DFT results

GGA-PBE predicts that BaCaZr2O6 (Imm2) (-1.5% uniaxial strain along [100]) has a calculated band-gap energy of 3.71 eV.
GGA-PBE gives lutetium orthoniobate (P-4m2) a calculated band-gap energy of 1.49 eV.
GGA-PBEsol predicts that half-Heusler yttrium platinum antimonide (-2% biaxial strain in the (001) plane) has a calculated band-gap energy of 0.43 eV. As measured, unstrained YPtSb (F-43m) has a band gap of 0.16 eV (high-temperature resistivity).
HSE06@PBE gives CdZnP2S6 (C2) (+2% biaxial strain in the (001) plane) a calculated band-gap energy of 2.80 eV.
GLLB-SC gives a sheet of SnSe (remark: doubtful: the k-points may have missed a band edge, or a crossing of bands) a calculated band-gap energy of 1.39 eV.
HSE06@PBE gives AlInO3 (R32) a calculated band-gap energy of 4.16 eV.
optB86b-vdW gives zirconium cobalt trihydride (Cmcm) a calculated band-gap energy of 0.00 eV.
PBEsol0 predicts that anatase titanium(IV) oxide (I41/amd) (started as anatase) has a calculated band-gap energy of 4.32 eV. In the lab, TiO2 (I41/amd) shows a band gap of 3.2 eV (anatase).
DFT-LDA gives ordered Ba0.5Sr0.5RuO3 (P4/mmm) (-3% biaxial strain in the (001) plane) a calculated band-gap energy of 0.00 eV.
r²SCAN predicts that ordered Sr0.5Ca0.5TiO3 (P4/mmm) has a calculated band-gap energy of 2.23 eV.
GGA-PBE predicts that SnTi5N8 (R-3m) has a calculated band-gap energy of 0.75 eV.
HSE06@PBE gives ZnBe3O4 (I-42m) a calculated band-gap energy of 6.17 eV.